First-principles data

## Si₃Sn (space group P-4m2), biaxially strained by +0.8% in the (001) plane
HSE06@PBE results
calculated band gap: 0.9 eV

## Ga2AsBi (space group P3m1), +1% uniaxial strain along [1-100]
DFT-PBE results
calculated band gap: 0.0 eV

## LuNi2 Laves phase (space group Fd-3m)
optB88-vdW results
calculated band gap: 0.0 eV

## AlGaB₂P₄ (space group Pmm2)
rVV10 results
calculated band gap: 1.2 eV

## RuW₃ (space group Pm-3n)
DFT-PBE results
calculated band gap: 0.0 eV

## FeAgC₂O₆ (space group R-3), -2% uniaxial strain parallel to [0001]
PBE0 results
remark: not the ground state
calculated band gap: 3.0 eV

## TiSc₄N₄P (space group Cm), -4.5% biaxial (100) strain at constant perpendicular cell length
DFT (LDA) results
calculated band gap: 0.0 eV

## MoWS₄, sheet, -1% uniaxial strain along the shortest lattice vector
HSE06@PBE results
calculated band gap: 2.4 eV

## GaInSc₂N₄ (space group P3m1), P3m1-ordered, unlike-pair fraction 10%
PBE0 results
calculated band gap: 3.0 eV

## Sn₄VS₉Se (space group P3m1)
DFT-r2SCAN results
calculated band gap: 0.0 eV

## Mo3Fe3Sn2 (space group Amm2), +1.2% uniaxial strain along [001]
DFT-PBE results
calculated band gap: 0.0 eV

## InB₂As₃ (space group P-6m2)
optB86b-vdW results
calculated band gap: 0.0 eV

## PbPt₂Si (space group Pmc2₁)
DFT-PBEsol results
calculated band gap: 0.0 eV

## MnCdTe₂ (space group P-3m1)
DFT-HSE06 results
calculated band gap: 0.0 eV
experiment: MnCdTe2 (alloy, F-43m): band gap 2.2 eV (293 K, optical absorption edge)

## W2Mo2S5Se3 (space group Pm), -1.2% uniaxial strain along [100]
PBE+D3(BJ) results
calculated band gap: 0.8 eV

## Sr2IrO4 (space group I4/mmm), at 3 GPa
DFT (LDA) results
calculated band gap: 0.0 eV
experiment: Sr2IrO4 (K2NiF4-type layered perovskite, I41/acd) at ambient pressure: band gap 0.41 eV (single crystal, 10 K, reflectance spectroscopy with Kramers-Kronig analysis)